First-principles data

Task: estimate the HSE06 on r2SCAN geometries result for an O atom (neighbours Ga at 1.85 Å (which has 3 O), Ga at 1.90 Å (4 O), In at 2.14 Å (5 O); 2.93 Å from the defect) at an O vacancy holding one H (charge -1; as H on metal; the missing O was bonded to 1 Ga and 3 Zn; nearest metals Ga at 1.7 Å, Zn at 2.0 Å, Zn at 2.5 Å, Zn at 2.6 Å and Zn at 3.3 Å) in amorphous In-Ga-Zn-O (In:Ga:Zn = 1:1:4) (remark: such values missed their lab check; a learned potential made the glass; it may ionize in a larger cell; metals trap two of the electrons, and in HSE06 such forms are almost never as stable as charge +1; includes a lasting rearrangement of the glass).
Answer: C_Q(¹⁷O) 5.32 MHz and η (EFG) 0.40

Task: estimate the B2GP-PLYP-D3(BJ)//ωB97X-D3(BJ) result for gaseous YO (name: yttrium monoxide) (remark: not checked against measurements).
Answer: vertical IE 6.12 eV, adiabatic ionisation energy 6.13 eV, EA_v 1.19 eV, EA (adiabatic) 1.25 eV and vertical photodetachment energy of the anion 1.25 eV

Q: What does HISS give for a substitutional cobalt atom in diamond cubic Si (N↑ − N↓ equivalent to 2 μB at q = -1 and 3 μB at q = -2) (remark: such values missed their lab check)?
A: The Eem for electron capture at q = -1 (vertical, if radiative) is 0.26 eV, the vertical photoionisation energy for electron release from charge state -2 is 0.48 eV, the vertical emission energy for recombination of a valence band hole with the defect in charge state -2 is 0.94 eV and the Franck-Condon photoionization energy for hole release from charge -1 is 1.17 eV.

Q: What does PBEsol give for Li2Pd (P6/mmm) (remark: the lattice has imaginary phonons at 295 K in one or more functionals)?
A: The length of lattice vector a is 4.1987 Å and the c lattice constant is 2.6661 Å.
In experiments on Li2Pd (P6/mmm), a = 4.222, c = 2.724 Å (diffraction).